DFT (r2SCAN) predicts that fergusonite TaErO₄ (C2/c) has a cell volume per atom of 12.0 Å³ per atom. Experiment gives TaErO4 (P2/c) a volume of 12.17 Å³/atom (diffraction).
DFT (r2SCAN) predicts that monoclinic Ge₂Te₃ (C2/m) has a cell volume per atom of 38.9 Å³ per atom.